Simulation summary

ruthenium in P6$_{3}$/mmc, hexagonal, (10-12)-oriented surface, unreconstructed, terrace ending in a close pair of planes, vicinal to (10-11), second lowest-energy edge termination in PBEsol, whose least coordinated atom is Ru with 7 neighbours
functional: LDA on rescaled PBEsol geometries
remark: not checked against measurements
work function: 4.87 eV
lab value: Ru (hexagonal close packed, P63/mmc): work function 4.71 eV

W(110) with one in four surface atoms substituted by Ru
functional: r2SCAN+rVV10
remark: the added element's arrangement is assumed
work function: 4.90 eV

scandium monosilicide in Cmcm, orthorhombic, (111)-oriented surface, outer planes as cut: Si/Sc/Sc/Si at depths of 0.0/0.1/0.7/0.9 Å, axes: 4.0 × 9.9 × 3.7 Å
functional: RPBE//rev-vdW-DF2
remark: not checked against measurements
work function: 3.95 eV

rhodium silicide in Pnma, orthorhombic, (101)-oriented surface, outer planes as cut: Si/Rh2/Rh2/Si at depths of 0.0/0.2/1.9/2.2 Å, axes: 5.6 × 3.1 × 6.4 Å
functional: rev-vdW-DF2
remark: not checked against measurements
work function: 4.73 eV

cobalt disilicide, (335)-oriented surface, fluorite structure, unreconstructed, terrace ending in a whole Si-Co-Si layer, vicinal to (111), lowest-energy edge termination in PBEsol at midway chemical potentials, whose least coordinated atom is Si with 5 neighbours, with 1 more Si atom per period than the crystal and its terraces would have
functional: r2SCAN+rVV10 on rescaled PBEsol geometries
remark: not checked against measurements
work function: 5.04 eV

titanium monosilicide in Pnma, orthorhombic, (100)-oriented surface, outer planes as cut: Si/Si/Ti/Ti at depths of 0.0/0.6/1.4/2.4 Å, axes: 6.5 × 3.6 × 5.0 Å
functional: rev-vdW-DF2
remark: not checked against measurements
work function: 5.07 eV

IrSi in Pnma, (102) surface, outer planes as cut: Ir/Si/Ir/Si at depths of 0.0/0.6/0.9/1.0 Å, axes: 5.6 × 3.3 × 6.3 Å
functional: optB88-vdW//rev-vdW-DF2
remark: not checked against measurements
work function: 5.24 eV
lab value: IrSi (Pnma): work function 5.08 eV (photoemission in UHV)

aluminum in Fm-3m, cubic, (111)-oriented surface, unreconstructed
functional: r2SCAN+rVV10 on rescaled PBEsol geometries
remark: not checked against measurements
work function: 4.15 eV
lab value: work function 4.25 eV (fcc, (111) face)

platinum silicide in Pnma, orthorhombic, (101)-oriented surface, outer planes as cut: Pt/Pt/Si/Si at depths of 0.0/0.1/0.2/0.9 Å, axes: 5.7 × 3.6 × 6.0 Å
functional: RPBE//rev-vdW-DF2
remark: not checked against measurements
work function: 4.85 eV
lab value: PtSi (Pnma): work function 4.97 eV

tantalum trialuminide in I4/mmm, tetragonal, (103)-oriented surface, outer planes as cut: Al/Al/Ta/Al at depths of 0.0/0.6/1.1/1.7 Å, axes: 3.8 × 3.8 × 8.6 Å
functional: rev-vdW-DF2
remark: not checked against measurements
work function: 4.50 eV
lab value: Al3Ta (phase not stated): work function 3 eV (1500 K, approximate)

dinickel silicide in Pnma, orthorhombic, (001)-oriented surface, outer planes as cut: Ni/Ni/Si/Ni at depths of 0.0/0.9/1.2/1.9 Å, axes: 5.0 × 3.7 × 7.0 Å
functional: rev-vdW-DF2
remark: not checked against measurements
work function: 4.61 eV
lab value: Ni2Si (Pnma): work function 4.94 eV

Rh(111) with one in four surface atoms substituted by Al
functional: r2SCAN+rVV10
remark: the program warned about an electronic state; the slab's magnetism may be an artefact; the added element's arrangement is assumed
work function: 5.09 eV